Computed values

| Formula | Symmetry | System | Theory | Remark | Result | expt. |
|---|---|---|---|---|---|---|
| VSnS4 | P3m1 | - | LDA | doubtful: it includes the strain energy of another functional's geometry | ΔH_f -0.74 eV atom⁻¹ | - |
| HfZrO4 | P-4m2 | -3% biaxial strain in the (001) plane, other dimensions held | PBEsol | without LO-TO splitting | highest-frequency Γ mode without LO–TO splitting 719 1/cm | - |
| LaRu4P12 | Im-3 | +1% uniaxial strain along [001], other dimensions held | rev-vdW-DF2 | - | density of electronic states g(E) within roughly 0.4 eV on either side of the Fermi level 0.215 states/eV per atom | - |
| Sb2S3 | C2/m | - | r²SCAN+D3(BJ) | - | calculated smallest valence-to-conduction band gap at the same k-point 1.464 eV | Sb2S3 (Pnma): smallest direct gap 1.72 eV (single crystal, direct, optical absorption) |
| cubic Laves phase TiCo2 | - | - | PET-OMat-S (machine-learned potential) | - | mean atomic volume 12.2 Å^3/atom | volume 12.55 Å³/atom (diffraction) |
| Sn3Pb6Si | R3m | - | PET-OMAD-S (machine-learned potential) | - | elastic stiffness constant C44 11.38 GPa | - |
| matlockite-type SrFBr | - | -2% uniaxial strain along [110] | PBE | - | lowest Γ-point phonon frequency excluding acoustic modes (imaginary reported as negative) 80.82 1/cm; direction-averaged optical dielectric constant 3.161; mean long-wavelength refractive index 1.778 | unstrained SrFBr (P4/nmm): refractive index 1.728 (powder, at 589 nm, in the basal plane, grain immersion in white light) |
| SbBN2 | P-3m1 | - | r²SCAN+rVV10 | - | calculated smallest valence-to-conduction band gap at the same k-point 2.249 eV | - |
| D8₈ Mn5Si3 | - | - | PBE | - | density of electronic states g(E) within roughly 0.4 eV on either side of the Fermi level 0.920 states/eV per atom; DOS spin polarization near E_F -0.29 %; highest spin moment of any atom 2.765 μ_B | ordered moment 2.3 μB (for Mn, the largest of the sites' moments) |
| AlGa3SbP3 | R3m | - | PBEsol | - | lowest Γ-point phonon frequency excluding acoustic modes (imaginary reported as negative) 75.84 1/cm | - |
| Hf3Zr3C4 | P3m1 | - | r²SCAN | - | mass density 9.199 g cm⁻³; mean nearest-neighbour distance 2.253 Å; unit cell dimension a 3.295 Å; lattice constant c 16.45 Å; average distance from the Zr site to the atoms in its nearest-neighbour shell 2.313 Å | - |
| Sb2SSeI2 | Pmn21 | - | PBE+D3(BJ) | - | longest S bond length in the first coordination shell 2.697 Å | - |
| GeSi2N4 | Imma | +1.6% biaxial strain in the (001) plane, other dimensions held | HSE06@PBE | - | calculated E_gap 2.90 eV | - |
| PtPdNi2Si4 | Pm | +2.4% biaxial strain in the (010) plane | MACE-MPA-0 (machine-learned potential) | - | mean atomic volume 13.7 Å^3/atom | - |
| PVO4 | Cmmm | -1.2% biaxial strain in the (001) plane | PET-OMat-S (machine-learned potential) | - | strain-induced change in total energy 3.319 meV/atom; mean biaxial stress (tension positive) -5.006 GPa | - |
| NaCoCl3 | Cmcm | -0.8% biaxial strain in the (001) plane | MACE-MPA-0 (machine-learned potential) | - | strain-induced change in total energy 0.614 meV/atom; mean biaxial stress (tension positive) -0.602 GPa | - |